| Formula | Space group | System | measured | Functional | Volume [Å³ per atom] |
|---|---|---|---|---|---|
| In2GaAlN4 | Amm2 | +0.5% uniaxial strain along [100] | - | PET-OMat-S+D3(BJ) (machine-learned potential) | 13.2 |
| rocksalt lead polonide | - | - | volume = 35.77 Å³/atom (diffraction) | DFT-r2SCAN | 37.0 |